DFT results

Compound & Space group & System & Functional & Remark & Result & expt. \\
\hline
Be$_3$CS & P3m1, No. 156 & substitutional chlorine impurity at the sulfur site, doped with 16.7% chlorine, biaxially strained by -1.2% in the ordered crystal's own (0001) plane & vdW-DF-cx & - & theoretical widest gap near the Fermi level 0.992 eV; theoretical gap between filled and empty levels 0.000 eV & - \\
Cd$_3$MgS$_4$ & Amm2, No. 38 & - & PBE & - & theoretical widest gap near the Fermi level 1.458 eV; theoretical gap between filled and empty levels 1.458 eV & - \\
Sn2GeSi & P-4m2 & - & HSEsol & - & theoretical widest gap near the Fermi level 0.683 eV; theoretical gap between filled and empty levels 0.683 eV & - \\
Al$_8$P$_7$As & Cm, No. 8 & substitutional tin impurity at the aluminum site (site 5 of 8), 12.5% Sn substitution & r²SCAN & - & theoretical widest gap near the Fermi level 0.603 eV; theoretical gap between filled and empty levels 0.000 eV & - \\
InGa2Al2N5 & Cm & - & mBJ & - & theoretical widest gap near the Fermi level 1.860 eV; theoretical gap between filled and empty levels 1.860 eV & - \\
ZnHgSeSO$_8$ & Pm, No. 6 & - & HSE06@PBE & - & theoretical widest gap near the Fermi level 3.581 eV; theoretical gap between filled and empty levels 3.581 eV & - \\
HgCd$_2$S$_2$Te & P3m1, No. 156 & - & HSE06 & - & theoretical widest gap near the Fermi level 0.219 eV; theoretical gap between filled and empty levels 0.219 eV & - \\
β-GaInO$_3$ & - & substitutional zinc impurity at the gallium site, 25% Zn substitution & r²SCAN0 & - & theoretical widest gap near the Fermi level 2.285 eV; theoretical gap between filled and empty levels 1.586 eV; net spin moment of the cell 1 μB; largest spin moment on one atom 0.658 μB & undoped GaInO3 (β-Ga2O3 type, C2/m): band gap = 3.3 eV (approximate) \\
TiZrGe$_2$O$_8$ & Immm, No. 71 & neutral zirconium vacancy, 48 atoms per supercell & r²SCAN & - & theoretical widest gap near the Fermi level 0.974 eV; theoretical gap between filled and empty levels 0.000 eV & - \\
W$_4$Se$_5$Te$_3$ & Pm, No. 6 & neutral selenium vacancy (site 4 of 5), 24 atoms per supercell & HSE06@PBE & - & theoretical widest gap near the Fermi level 0.983 eV; theoretical gap between filled and empty levels 0.983 eV & - \\
ZrSeF$_2$ & P4/mmm, No. 123 & - & PBE+U & - & theoretical widest gap near the Fermi level 0.667 eV; theoretical gap between filled and empty levels 0.667 eV & - \\
Zn$_3$MgS$_3$Se & R3m, No. 160 & - & PBEsol & - & theoretical widest gap near the Fermi level 1.580 eV; theoretical gap between filled and empty levels 1.580 eV & - \\
Ag$_3$AsS$_3$ & R3c, No. 161 & - & HSE06@PBE & - & theoretical widest gap near the Fermi level 1.877 eV; theoretical gap between filled and empty levels 1.877 eV & band gap = 1.85 eV (proustite, powder, diffuse reflectance spectroscopy) \\
GeSi$_3$O$_8$ & Cmmm, No. 65 & substitutional nitrogen impurity at the oxygen site (site 3 of 3), 1 in every 32 substituted & PBE & - & theoretical widest gap near the Fermi level 2.837 eV; theoretical gap between filled and empty levels 0.861 eV & - \\
NiZrF6 & Fm-3m & In substituting for Ni, 1 in 4 & HSE06 & doubtful: the moment doesn't fit the electron count, so bands are partly filled on this k-mesh & theoretical widest gap near the Fermi level 4.827 eV; theoretical gap between filled and empty levels 0.000 eV; net spin moment of the cell 5.25 μB; largest spin moment on one atom 1.625 μB & - \\
reidite (ZrSiO4) & I41/a & neutral Zr-on-Si antisite, 24-atom cell & HSE06@PBE & - & theoretical widest gap near the Fermi level 6.229 eV; theoretical gap between filled and empty levels 6.229 eV & undoped ZrSiO4 (I41/amd): band gap = 7.1 eV (estimate from synchrotron-excited luminescence spectra) \\
diamond (C) & - & - & r²SCAN & - & theoretical widest gap near the Fermi level 4.361 eV; theoretical gap between filled and empty levels 4.361 eV & band gap = 5.5 eV (diamond, bulk) \\
ScInAl4N6 & Cm & Cd substituting for Al (site 2 of 2), 25% Cd & PBEsol & doubtful: the moment doesn't fit the electron count, so bands are partly filled on this k-mesh & theoretical widest gap near the Fermi level 1.482 eV; theoretical gap between filled and empty levels 0.000 eV & - \\
Ta3SbO10 & Pm & neutral O vacancy (site 6 of 10), 28-atom cell & AM05 & - & theoretical widest gap near the Fermi level 2.023 eV; theoretical gap between filled and empty levels 2.023 eV & - \\
CuBiSCl2 & Cmcm & - & r²SCAN+rVV10 & - & theoretical widest gap near the Fermi level 0.824 eV; theoretical gap between filled and empty levels 0.824 eV & band gap = 1.44 eV (polycrystal, optical transmission) \\
Ga$_4$P$_2$AsSb & I$\bar{4}$, No. 82 & neutral antimony-on-phosphorus antisite (site 2 of 2), 32 atoms per supercell & HSE06@PBE & - & theoretical widest gap near the Fermi level 1.387 eV; theoretical gap between filled and empty levels 1.387 eV & - \\
GaAlTe$_2$ & - & substitutional lead impurity at the gallium site in a sheet, 20% Pb substitution & r²SCAN+rVV10 & - & theoretical widest gap near the Fermi level 0.627 eV; theoretical gap between filled and empty levels 0.428 eV & - \\
monoclinic BiSbO4 & C2/c & neutral Bi-on-Sb antisite, 36-atom cell & HSE06@PBE & - & theoretical widest gap near the Fermi level 3.060 eV; theoretical gap between filled and empty levels 3.060 eV & - \\
AlP & I$\bar{4}$m2, No. 119 & substitutional arsenic impurity at the phosphorus site, -0.8% biaxial strain in the (001) plane, 1/27 doping & r²SCAN+D4 & - & theoretical widest gap near the Fermi level 1.857 eV; theoretical gap between filled and empty levels 1.857 eV & undoped AlP (F-43m): band gap = 2.45 eV (300 K, indirect absorption edge) \\